Calculated properties

Task: estimate the PET-OMat-S (machine-learned potential) result for hexagonal La2Ag6AlGa3 (P-6m2).
Answer: elastic constant C44 32.33 GPa, ν_VRH 0.333, polycrystalline P-wave velocity 3.705 km/s, transverse sound velocity v_t of the polycrystalline aggregate 1.856 km/s and Debye temperature derived from elastic moduli 225.4 K

Q: What does r2SCAN give for triclinic CdHg5S2Se4 (P1) (-1% equibiaxial strain in (001))?
A: The lowest optical phonon frequency at Γ (imaginary shown as negative) is 18.32 1/cm.

Q: What does HSE06 give for tetragonal YAgZnAl2 (I4mm)?
A: The density of states within about 0.2 eV of the Fermi energy is 0.348 states/eV per atom, the polycrystalline shear modulus in the Voigt-Reuss-Hill approximation is 37.38 GPa, the Young's modulus (Voigt–Reuss–Hill average) is 97.81 GPa, the elastic constant C11 is 123.7 GPa, the elastic constant C12 is 53.33 GPa and the elastic constant C13 is 74.96 GPa.

Q: What does PBEsol+DMFT give for hexagonal VW2N3 (P-62c)?
A: The long-time d-shell moment in the paramagnet (maximum over sites) is 0.244 μB, the largest instantaneous d-shell moment m_inst is 1.741 μB and the quasi-particle mass in units of the bare band mass is 1.176.

Q: What does PET-OMat-S (machine-learned potential) give for Ga5PAsSb3 (R3m)?
A: The formation energy per atom is -0.2 eV atom⁻¹.

Task: estimate the r2SCAN result for hexagonal CsRbSc2O4 (P-6m2).
Answer: average volume per atom 15 Å³ per atom

Task: estimate the BEEF-vdW result for tetragonal Ti3Au (P4/mmm).
Answer: density of states within about 0.2 eV of the Fermi energy 1.041 states/eV per atom and mean carrier speed at the Fermi energy 2.014 10⁵ m/s

Task: estimate the r2SCAN result for hexagonal AuZn5 (P-62m) (P = 7.5 GPa).
Answer: lowest optical phonon frequency at Γ (imaginary shown as negative) 100.2 1/cm

Task: estimate the PBEsol result for V4Ni (C2/m).
Answer: lowest optical phonon frequency at Γ (imaginary shown as negative) 130.6 1/cm

Q: What does PBEsol give for Cu2NiSiSe2Te2 (C2)?
A: The density of states within about 0.2 eV of the Fermi energy is 0.677 states/eV per atom.

Q: What does optB88-vdW give for SrO3 (Aea2)?
A: The electron effective mass m* is 1.47 m_e.

Task: estimate the PET-OMat-S (machine-learned potential) result for NaGeCl3 (R3c).
Answer: polycrystalline shear modulus in the Voigt-Reuss-Hill approximation 3.11 GPa, Young's modulus (Voigt–Reuss–Hill average) 7.16 GPa, elastic constant C11 8.15 GPa, elastic constant C12 2.85 GPa, elastic constant C13 0.68 GPa and elastic constant C33 6.75 GPa

Q: What does HSE06 give for CaSnO3 (Cmcm)?
A: The computed energy gap is 4.3 eV.
Measurements on CaSnO3 (Pnma) find a band gap of 4.6 eV (powder, diffuse reflectance).

Q: What does r2SCAN+SOC give for tetragonal YPt3Ge (P4mm)?
A: The density of states within about 0.2 eV of the Fermi energy is 0.438 states/eV per atom.

Task: estimate the r2SCAN result for orthorhombic Ga3Al3P4As2 (Pmm2).
Answer: reciprocal of the direction-averaged inverse hole effective mass 0.327 m_e

Q: What does r2SCAN give for Cu2MnSiSe4 (I-42m)?
A: The reciprocal of the direction-averaged inverse hole effective mass is 0.333 m_e and the largest local magnetic moment (spin contribution) is 4.423 μB.

Task: estimate the PET-OMat-S (machine-learned potential) result for cubic CaMgAgEu (F-43m) (remark: not the ground state).
Answer: bulk modulus B_0 28 GPa

Q: What does PBEsol give for perite (PbBiO2Cl) (remark: doubtful: two programs disagree under PBEsol)?
A: The orientation-averaged phonon thermal conductivity at 300 K for isotopically pure material is 2.641 W/m-K.

Q: What does PBEsol give for Mg2RuIn3 (R-3m)?
A: The bulk modulus B_0 is 80 GPa.

Task: estimate the PET-OMat-S (machine-learned potential) result for hexagonal Pt5In (P-62m) (+1.6% equibiaxial strain in (0001)).
Answer: energy relative to the unstrained structure 7.154 meV per atom and avg. in-plane stress (+ = tension) 3.988 GPa

Task: estimate the r2SCAN+SOC result for hexagonal SrAlGa4 (P6/mmm).
Answer: formation energy per atom -0.3 eV atom⁻¹

Q: What does HSE06 give for tetragonal RuPdSi (P4/nmm) (remark: doubtful: it relaxed to a cell whose proportions differ from the given one's by over 8%)?
A: The density of states within about 0.4 eV of the Fermi energy is 0.466 states/eV per atom.

Q: What does AM05+U give for tetragonal Na2ZnSnSe4 (I-42m)?
A: The reciprocal of the direction-averaged inverse hole effective mass is 1.480 m_e.

Task: estimate the PBEsol result for rhombohedral Co4As4SeS3 (R3).
Answer: electron effective mass m* 1.82 m_e